We ran PBEsol on rhombohedral Ga$_{2}$Al$_{3}$N$_{3}$P$_{2}$ [R3m, No. 160] (remark: without LO-TO splitting) and found that its highest optical phonon frequency at Γ is 690 cm⁻¹.
We ran r2SCAN on Cu3C [R-3c] and found that its E$_{form}$ is 0.60 eV/atom.
Experimentally, YCuTe2 (low-temperature trigonal, P-3m1) has a band gap of 0.6 eV (ceramic). When trigonal YCuTe$_{2}$ [P3m1, No. 156] is calculated with M11, the calculated E$_{gap}$ is 5.67 eV.
We ran rVV10 on monoclinic NbOCl$_{2}$Br [C2/m, No. 12] (remark: without LO-TO splitting) and found that its highest optical phonon frequency at Γ is 386 cm⁻¹.
We ran optB88-vdW on Ba2Rh [Fm-3m] (on the lattice of Sr2Rh) and found that its D(E) averaged from about 0.2 eV below to about 0.2 eV above E$_{F}$ is 0.650 states/eV per atom and its Fermi-surface average of v$_{F}$ is 5.271 10⁵ m/s.
When orthorhombic V$_{5}$Si [Cmmm, No. 65] is calculated with PBEsol, the volume is 12.8 A^3/atom.
When rhombohedral HgGa$_{4}$Sb$_{4}$S [R3m, No. 160] is calculated with r2SCAN, the lowest zone-centre optic mode frequency (negative when imaginary) is 22.04 cm⁻¹.
We ran HSE06 on monoclinic nickel trialuminide [C2/m, No. 12] (remark: doubtful: it relaxed to a cell whose proportions differ from the given one's by over 8%; without LO-TO splitting) and found that its highest optical phonon frequency at Γ is 419 cm⁻¹.
We ran r2SCAN on orthorhombic Cs$_{3}$TaSe$_{2}$Po$_{2}$ [Fmm2, No. 42] and found that its E$_{form}$ is -1.08 eV/atom.
We ran PET-MAD-S 1.6+D3(BJ) (machine-learned potential) on YFAt2 [Cm] and found that its volume is 29.7 A^3/atom.
We ran PBEsol on tetragonal InZn$_{2}$ [I4/mmm, No. 139] and found that its lowest zone-centre optic mode frequency (negative when imaginary) is 34.74 cm⁻¹.
When monoclinic Cs$_{5}$H$_{3}$F$_{2}$ [C2/m, No. 12] is calculated with HSE06, the calculated E$_{gap}$ is 3.89 eV.
When orthorhombic Zr$_{2}$S [Cmcm, No. 63] is calculated with PBEsol, the D(E) averaged from about 0.4 eV below to about 0.4 eV above E$_{F}$ is 0.604 states/eV per atom.
In experiments on unstrained BiCuOS0.5Se0.5 (alloy, P4/nmm), the band gap is 0.89 eV (infrared diffuse reflectance). When tetragonal Cu$_{2}$Bi$_{2}$O$_{2}$SSe [P4mm, No. 99] (-1.2% uniaxial strain along [001]) is calculated with r2SCAN+D3(BJ), the calculated minimum direct energy gap is 0.845 eV.
Measurements on SnS (Pnma) at ambient pressure find a band gap of 1.09 eV. We ran HSEsol on orthorhombic stannous sulfide [Pnma, No. 62] (at 4 GPa) and found that its calculated E$_{gap}$ is 0.81 eV.
We ran r2SCAN on trigonal ordered CdBe$_{2}$S$_{1.5}$Se$_{1.5}$ [P3m1, No. 156] and found that its lowest zone-centre optic mode frequency (negative when imaginary) is 33.60 cm⁻¹.
We ran LDA on cubic Sc$_{2}$RuNi [Fm$\bar{3}$m, No. 225] and found that its lowest zone-centre optic mode frequency (negative when imaginary) is 164.6 cm⁻¹.
When monoclinic ordered Sb$_{2}$Se$_{2}$Te$_{0.5}$S$_{0.5}$ [P2/m, No. 10] is calculated with rVV10, the bulk modulus B is 38 GPa.
When monoclinic Zr$_{4}$Pt$_{4}$PbGeSn$_{2}$ [Cm, No. 8] is calculated with MGGAC (remark: doubtful), the conduction-band effective mass is 0.79 m0.
When rhombohedral ScAlPAs [R3m, No. 160] (-0.5% biaxial strain in the (11-20) plane) is calculated with MS-B86bl, the strain energy is 0.456 meV/atom and the average in-plane stress (tensile positive) is -0.573 GPa.
We ran LDA on tetragonal TiNbCoSi$_{2}$ [I$\bar{4}$m2, No. 119] and found that its D(E) averaged from about 0.2 eV below to about 0.2 eV above E$_{F}$ is 1.054 states/eV per atom, its spin polarization near E$_{F}$ is 5.81 % and its maximum local spin moment is 0.890 Bohr magnetons.
In the lab, TiIrGe (Pnma) shows a band gap of 0 eV (a metal, no gap). We ran LDA on TiIrGe [P-6m2] and found that its calculated E$_{gap}$ is 0.00 eV.
When orthorhombic Ti$_{3}$MoIr$_{2}$ [Cmmm, No. 65] is calculated with BLYP, the volume is 15.8 A^3/atom.
When orthorhombic ZrNbTi$_{2}$N$_{4}$ [Pmm2, No. 25] is calculated with PET-OMat-S (machine-learned potential), the lowest zone-centre optic mode frequency (negative when imaginary) is 169.6 cm⁻¹.